First-principles data

GeScGaTe4 (space group I-4) was studied in optB88-vdW (remark: doubtful: it includes the strain energy of another functional's geometry), where its ΔHf equals -0.40 eV per atom.
ScNbO4 (scandium niobate) (space group C2/c) was studied in r²SCAN+D3(BJ)-ATM, where its volume equals 10.9 Å³/atom.
Within r²SCAN+D4, an In2Ga3AsSb4(010) slab (space group Imm2) (6.6 Å thin film) (remark: doubtful: it includes the strain energy of another functional's geometry) is found to have a γ_surf of 0.65 J m-2.
Ag2GaBO4 (space group I-4) was studied in HSE06 hybrid DFT, where its ΔHf equals -1.38 eV per atom.
Within HSE06 hybrid DFT, an ordered LaP0.2Sb0.8(100) slab (space group I4/mmm) (9.0 Å thin film) is found to have an electron affinity of 3.46 eV.
HfWO4 (space group P4/nmm) was studied in r2SCAN meta-GGA, where its calculated band gap equals 0.00 eV.
The neutral point defect Zr(Ir) in Zr4IrGa (space group I422) (24-atom supercell, elemental reference states) was studied in rev-vdW-DF2 (remark: doubtful: it includes the strain energy of another functional's geometry), where its ΔEf equals 2.45 eV.
The point defect Al(Rh) in Mn3RhN (space group P-4m2) (1 in every 8 substituted) was studied in PBEsol+DMFT, where its largest paramagnetic-state d-shell local moment at long times equals 3.374 Bohr magnetons and its largest unscreened (instantaneous) d-shell local moment equals 3.584 Bohr magnetons.
Zn substituting for Cu in CuHg2BSe4 (space group I-4) (1 in 5) was studied in r²SCAN+SOC, where its ΔE_sub equals -0.25 eV.
inverse Heusler Fe2CoSi (space group F-43m) was studied in r2SCAN meta-GGA, where its mean density of states in a window of roughly ±0.4 eV centred on EF equals 0.498 states/eV per atom, its near-EF spin polarization equals 6.20 % and its largest local spin magnetic moment μ_spin equals 2.793 Bohr magnetons.
Within r²SCAN+SOC, F substituting for N (next to 3 Mo and 2 Zr) in ZrMoN2 (space group P-6m2) (1 in 16) is found to have a mean density of states in a window of roughly ±0.4 eV centred on EF of 0.405 states/eV per atom.
Within HSE06 hybrid DFT, a Hf3Co2NiSi3(11-20) slab (space group P3m1) (3.9 Å thin film) is found to have a mean density of states in a window of roughly ±0.2 eV centred on EF of 0.424 states/eV per atom.
a Zr3Nb2N5(100) slab (space group C2/m) (4.6 Å thin film) was studied in r²SCAN+D3(BJ)-ATM+SOC, where its mean density of states in a window of roughly ±0.2 eV centred on EF equals 0.636 states/eV per atom.
HfNb4C3 (space group P63/mmc) was studied in r²SCAN+D3(BJ)-ATM, where its ΔHf equals -0.58 eV per atom.
Within r2SCAN meta-GGA, NaHF2 (space group Pnnm) is found to have a volume of 10.7 Å³/atom. Measurements on NaHF2 (R-3m) find a volume of 11.98 Å³/atom (diffraction).
PdAu2Sn4 (space group C2/m) was studied in MACE-MPA-0 (machine-learned potential), where its B0 equals 62 GPa.